Simulation summary

Within PBE+D3(BJ), MgCdSn2O6 (space group R3) (remark: doubtful: it includes the strain energy of another functional's geometry) is found to have an E_f of -1.7 eV atom⁻¹.
ordered Ba0.5Sr0.5ZrO3 (space group I-42m, no. 121) was studied in HSE06@PBE, where its calculated smallest direct gap equals 5.452 eV.
CdMnTe2 (space group R3m, no. 160) (at 2 GPa) was studied in PBEsol (remark: not the ground state), where its volume per atom equals 31 Å³/atom.
CoPdNi2 (space group C2/m) (-1% uniaxial strain along [100]) was studied in PBE, where its length of lattice vector a equals 8.393 angstrom, its b-axis length equals 2.604 angstrom, its lattice constant c equals 4.497 angstrom, its ρ equals 9.708 g/cc, its average distance from each atom to its closest neighbor equals 2.507 angstrom and its d_min(Co–first shell) equals 2.505 angstrom.
cubic perovskite TaSrO3 (space group Pm-3m, no. 221) was studied in optB88-vdW, where its E_f equals -3.4 eV atom⁻¹.
Within PBEsol, strontium hafnate (SrHfO3) (space group P4mm, no. 99) is found to have a calculated smallest direct gap of 3.954 eV. Experiment gives SrHfO3 (Pnma) a band gap of 6.1 eV (film, spectroscopic ellipsometry).
cubic BaTiO3 (space group Pm-3m) (+1.6% biaxial strain in the (001) plane) was studied in PET-OMat-S (machine-learned potential), where its strain energy equals 5.997 meV atom⁻¹ and its ⟨σ_∥⟩ (tension positive) equals 4.441 GPa.
ZnBeSe2 (space group P3m1, no. 156) was studied in HSE06@PBE, where its calculated smallest direct gap equals 3.351 eV.
ordered PbMnP0.25As0.75 (space group Pmm2, no. 25) (on the lattice of Na4Mn4PAs3) was studied in PBE, where its total magnetic moment per atom equals 0.0 Bohr magnetons per atom.
Within PBEsol, a sheet of In3Se2S (remark: doubtful) is found to have a hole conductivity effective mass (directional harmonic mean) of 7.722 mₑ.
Ga4Ni9Mn3 (space group P4/mmm, no. 123) (+0.8% biaxial strain in the (001) plane) was studied in PBE, where its total magnetic moment per atom equals 0.9 Bohr magnetons per atom.
cubic BAs (space group F-43m) was studied in MACE-MPA-0+D3(BJ) (machine-learned potential), where its volume per atom equals 14 Å³/atom. Experiment gives it a volume of 13.63 Å³/atom (diffraction).
Pt3Co5Fe2 (space group P3m1, no. 156) was studied in PBEsol, where its density of states N(E) averaged over approximately E_F ± 0.2 eV equals 1.154 states/eV per atom, its spin polarisation of the electronic states near the Fermi level equals -56.16 % and its largest local spin magnetic moment μ_spin equals 2.522 Bohr magnetons.
Within AM05, WNbCN (space group I-4m2) is found to have a calculated band-gap energy of 0.0 eV.
ordered Al2Hf0.5Ti0.5O5 (space group Amm2, no. 38) (+1.2% biaxial strain in the (001) plane) was studied in PBEsol, where its volume per atom equals 11 Å³/atom.
Within PBE, barium (Ba) (space group Im-3m, no. 229) is found to have an elastic stiffness c44 of 10.13 GPa, a Poisson's ratio (Voigt–Reuss–Hill average) of 0.240, a longitudinal sound speed in the polycrystalline material of 2.095 km s⁻¹, a v_t (polycrystal) of 1.225 km s⁻¹ and a Θ_D (elastic) of 101.2 K. In the lab, it shows a C44 of 9.5 GPa (single crystal), a Poisson's ratio of 0.276 (bcc (A2)), a longitudinal speed of sound of 2080 m/s (bcc, 293 K), a transverse speed of sound of 1160 m/s (295 K) and a Debye temperature of 110 K (bcc).
ordered PbZr0.5Ti0.5O3 (space group P4mm, no. 99) (-2% biaxial strain in the (100) plane) was studied in PBEsol, where its hole conductivity effective mass (directional harmonic mean) equals 0.503 mₑ, its strain energy equals 8.037 meV atom⁻¹ and its ⟨σ_∥⟩ (tension positive) equals -4.636 GPa.
Si3C2 (space group Imm2) (at 5 GPa) was studied in PBE, where its density of states N(E) averaged over approximately E_F ± 0.2 eV equals 0.154 states/eV per atom.
Within PBEsol, a sheet of Mo2ZrSe6 (on the lattice of Hf2ZrSe6) is found to have an average distance from each atom to its closest neighbor of 2.599 angstrom, a z_max − z_min of the atomic positions of 3.449 angstrom and an avg. NN distance at the Mo site (6 neighbors) of 2.621 angstrom.
Within RPBE, GaLiAsCl (space group I2_12_12_1, no. 24) (+1% biaxial strain in the (010) plane) is found to have a volume per atom of 26 Å³/atom.
indium(III) oxide (In2O3) (space group Pbca, no. 61) was studied in PBEsol, where its lowest Γ-point phonon frequency excluding acoustic modes (imaginary reported as negative) equals 58.81 cm-1.
Within PBE, TaSiAs (space group P4/nmm, no. 129) (+0.5% biaxial strain in the (001) plane) is found to have a density of states N(E) averaged over approximately E_F ± 0.2 eV of 0.261 states/eV per atom.
indium fluoride (InF3) (space group Pm-3m, no. 221) (-3.6% biaxial strain in the (001) plane) was studied in r²SCAN, where its strain energy equals 45.11 meV atom⁻¹ and its ⟨σ_∥⟩ (tension positive) equals -11.73 GPa.
Within SevenNet-l3i5 (machine-learned potential), CdAlInO4 (space group R3m, no. 160) is found to have an elastic stiffness c44 of 26.83 GPa, a Poisson's ratio (Voigt–Reuss–Hill average) of 0.380, a longitudinal sound speed in the polycrystalline material of 5.853 km s⁻¹, a v_t (polycrystal) of 2.577 km s⁻¹ and a Θ_D (elastic) of 371.0 K.